- Si2 Ti1 Zr1, (100) slab, about 7 Å thick, orientation given in the ordered crystal's axes, with tantalum in place of the outermost titanium: PBEsol calculated electronic band gap 0.00 eV
- H-LaBO3: PBE calculated electronic band gap 4.18 eV
- Cd1 Se2 Zn1 (R3m, no. 160), (11-20) surface, thickness t = 6.2 Å: PBEsol calculated electronic band gap 1.66 eV [measured: bulk Cd1 Se2 Zn1 (alloy, F-43m): band gap = 2.1 eV (experimental value quoted from Adachi's 2009 compilation)]
- O2 Si1 (Pna2_1, no. 33), (100) surface, thickness t = 10.2 Å: r²SCAN calculated electronic band gap 2.90 eV [measured: bulk O2 Si1 (amorphous, fused silica): band gap = 9.0 eV (298 K)]
- Ge1 N2 O1 Si1 (P2_1, no. 4), (001) surface, thickness t = 4.8 Å: HSE06@PBE calculated electronic band gap 3.88 eV
- Ge11 Sn5 (Pm, no. 6): PBEsol+SOC calculated electronic band gap 0.00 eV
- Ge1 Si2 (C2/c, no. 15), (001) surface, 12.9 Å thick hydrogen-passivated film: BLYP calculated electronic band gap 0.85 eV
- tetradymite-type Sb2SeTe2: HSE03 (remark: doubtful: the step to a band edge, which was taken from another method's bands, may not hold here) calculated electronic band gap 0.00 eV [measured: band gap = 0.34 eV (296 K, optical transmission)]
- CoNiSbI (P3m1), (11-20) surface, 3.9 Å film: PBE calculated electronic band gap 0.00 eV
- In2 N4 Sc1 Y1 (C2/m, no. 12), (010) surface, thickness t = 6.7 Å: PBE calculated electronic band gap 0.29 eV
- Ge1 Mn1 Nb1 (P-62m, no. 189): LDA calculated electronic band gap 0.00 eV
- Cl1 H4 Rb5 (I4/mmm, no. 139): PBE+D3(BJ) calculated electronic band gap 2.88 eV